Simulation summary

Compound & Symmetry & Case & Functional & Remark & Result & measured \\
\hline
c-Zr$_{3}$N$_{4}$ & - & - & DFT-HSE06 & - & computed band gap 1.55 eV & band gap = 1.6 eV (cubic Th3P4 type, direct; spectroscopy combined with theory, soft X-ray spectroscopy) \\
hcp Re & No. 194 & - & vdW-DF-cx & - & unit-cell parameter a 2.756 Å; unit cell dimension c 4.446 Å & a = 2.761 Å (hcp, 300 K) \\
LaPO$_{4}$ & No. 14 & - & vdW-DF-cx & - & polycrystalline shear modulus G 53.6 GPa; E$_{iso}$ 139 GPa; orientation-averaged Poisson's ratio 0.298; C$_{11}$ 252 GPa; C$_{12}$ 71.1 GPa; C$_{13}$ 68.3 GPa & shear modulus = 51 GPa (polycrystal), Young's modulus = 133 GPa (polycrystal), Poisson's ratio = 0.28 (monazite) \\
LaCuOS & No. 129 & - & r2SCAN+D4 & - & formation energy from the elements -2.30 eV/atom & - \\
NiAs-type PtSn & No. 194 & - & revPBE & - & mean atomic volume 21.2 Å3/atom & volume = 19.78 Å³/atom (diffraction) \\
1T-CrTe$_{2}$ & - & - & PBE+D3 & D3 may have made this false & longitudinal velocity of sound 3.36 km/s; shear-wave speed 1.84 km/s; T$_{D}$ 208 K & - \\
BaMnF$_{4}$ & No. 36 & - & rVV10 & - & unit-cell parameter a 4.283 Å; unit cell dimension b 15.060 Å; unit cell dimension c 5.954 Å & a = 4.219, b = 15.098, c = 6.001 Å (245 K, diffraction, on the paper's own axes) \\
PdIn & Pm-3m & - & rVV10 & - & unit-cell parameter a 3.333 Å & a = 3.25 Å (B2) \\
C15 NbCr2 & Fd-3m & - & BEEF-vdW & - & net magnetic moment μ 0.00 Bohr magnetons per atom & - \\
CaMgSi & No. 62 & - & DFT-HSE06 & - & T$_{D}$ 510 K & - \\
CoP & No. 62 & - & DFT-HSE06 & - & net magnetic moment μ 0.17 Bohr magnetons per atom & - \\
orthorhombic perovskite TbScO$_{3}$ & - & - & DFT-PBEsol & - & mean atomic volume 12.1 Å3/atom & volume = 12.39 Å³/atom (diffraction) \\
MoI$_{2}$ & No. 64 & - & rev-vdW-DF2 & - & Mo spin moment 0.00 Bohr magnetons & - \\
rock-salt VN & - & - & DFT (LDA) & - & longitudinal velocity of sound 9.66 km/s; shear-wave speed 5.26 km/s; T$_{D}$ 855 K & Debye temperature = 420 K (calorimetric) \\
CsInTe2 & C2/c & on the r2SCAN+rVV10 structure & DFT-HSE06 & - & computed band gap 2.31 eV & CsInTe2 (I4/mcm): band gap = 2.16 eV \\
half-Heusler TiNiSn & No. 216 & - & RPBE & - & formation energy from the elements -0.50 eV/atom & - \\
KB$_{6}$ & No. 221 & - & DFT-r2SCAN & - & mean atomic volume 10.7 Å3/atom & - \\
hexagonal CdS & - & - & BEEF-vdW, with its ensemble's spread & - & formation energy from the elements -0.67 eV/atom & formation enthalpy = -161.9 kJ/mol (single crystal, 298 K) \\
Ca3Cr2Si3O12 & Ia-3d & - & PBE0 & in its own antiferromagnetic order & net magnetic moment μ 0.00 Bohr magnetons per atom & - \\
In4Te3 & Pnnm & - & rVV10 & - & mean atomic volume 34.2 Å3/atom & volume = 31.62 Å³/atom (diffraction) \\
La2MgTiO6 & P21/c & - & LAK & - & unit-cell parameter a 5.597 Å; unit cell dimension b 5.623 Å; unit cell dimension c 9.700 Å; ∠(a, c) 125.17 deg & a = 5.564 Å (powder XRD, on the paper's own axes) \\
orthorhombic BaSi$_{2}$O$_{5}$ & - & - & PBE0 & - & ε$_{s}$ 8.1 & static permittivity = 6.7 (polycrystal, 92% dense, Hakki-Coleman resonator) \\
NiTa2O6 & P42/mnm & - & AM05 & - & mean atomic volume 11.2 Å3/atom & volume = 11.33 Å³/atom (diffraction) \\
Cs$_{2}$Ag$_{2}$TiS$_{4}$ & No. 132 & using the r2SCAN-rVV10 relaxed structure & LC-ωPBE & - & computed minimum direct band gap 7.68 eV & - \\